crystal, symmetry, case, functional, remark, result, measured
FeMnS3, P2_1/m, -, DFT-HSE06, -, maximum site-projected spin moment 3.633 μB, -
Ba4O12RuSn2Ti, R-3m, -, HSEsol, -, maximum site-projected spin moment 1.538 μB, -
KMnVF6, P312, -3% biaxial strain in the (0001) plane, SCAN0, -, maximum site-projected spin moment 4.657 μB, -
Mn2S3, R-3c, -0.5% isotropic strain within the (0001) plane, DFT-HSE06, -, maximum site-projected spin moment 3.464 μB, -
Al3Ba2FeO8, P3, -, HISS, -, maximum site-projected spin moment 3.999 μB, -
ClEuH, P4/nmm, +1% axial strain along [110] at fixed cross-section, PBE0, -, maximum site-projected spin moment 6.818 μB, -
F6FeNi, R-3, fixed FePdF6 cell, DFT-PBEsol, -, maximum site-projected spin moment 3.721 μB, -
Co7Li4O16, P2_1, -, r²SCAN+rVV10, -, maximum site-projected spin moment 2.759 μB, -
Cs2F5Ni, P4/mmm, -, r²SCAN+rVV10, -, maximum site-projected spin moment 0.835 μB, -
BaCaMnO4, I4mm, +1.5% axial strain along [001] at fixed cross-section, DFT-HSE06, -, maximum site-projected spin moment 2.709 μB, -
AgMnTe2Tl, F222, at 2 GPa, DFT-PBEsol, -, maximum site-projected spin moment 3.841 μB, -
GaMnNO, Pca2_1, -, AK13, not the ground state, maximum site-projected spin moment 4.540 μB; median optical excitation energy 7.864 eV, -
Ni2Np, R-3m, +0.5% uniaxial strain parallel to [0001], DFT-r2SCAN, doubtful: the result may have an error that comes from the set-up or the analysis, maximum site-projected spin moment 3.324 μB, -
BiFeO6Tl2, P1, "spiral order, spins rotating in 120° steps", DFT-HSE06, -, maximum site-projected spin moment 4.003 μB; energy difference E − E(ferromagnetic start) -9.913 meV per Fe atom, -
ClOV, -, "freestanding sheet, strained +1.2% along both in-plane axes", DFT-HSE06, -, maximum site-projected spin moment 1.872 μB, -
CoCuNiTi, F-43m, fixed TiCoCuAl cell, DFT-PBEsol, -, maximum site-projected spin moment 0.765 μB, -
MnSnTe4Tl2, I-42m, +1% isotropic strain within the (001) plane, DFT-r2SCAN, -, "maximum site-projected spin moment 4.372 μB; strain energy Es 0.769 meV atom⁻¹; average in-plane normal stress (+ tensile, − compressive) 0.413 GPa", -
Ca2MnO3, Immm, -, DFT-HSE06, -, maximum site-projected spin moment 4.548 μB; median optical excitation energy 10.80 eV, -
CrMg6, Fm-3m, -, DFT-r2SCAN, not the ground state, maximum site-projected spin moment 3.916 μB; VRH Poisson's ratio 0.323, -
CuHfMgO4, Imma, -, DFT-PBEsol, -, maximum site-projected spin moment 0.606 μB, -
Gd3SbO3, C2/m, at 5 GPa, DFT-PBEsol, not the ground state, maximum site-projected spin moment 6.821 μB, -
SrMnO3, R-3c, spins alternating (0001) planes, DFT (LDA), -, maximum site-projected spin moment 2.358 μB, "SrMnO3 (Pm-3m): ordered moment 2.6 μB (for Mn, 77 K, neutron diffraction)"
Bi2FeO6Sr, R3, +1% uniaxial strain parallel to [0001], DFT-PBEsol, -, "maximum site-projected spin moment 3.735 μB; strain energy Es 0.281 meV atom⁻¹; σ (uniaxial, tension positive) 0.748 GPa", -
CsSe2Ti, C2/c, -, DFT-PBEsol, -, maximum site-projected spin moment 0.814 μB, -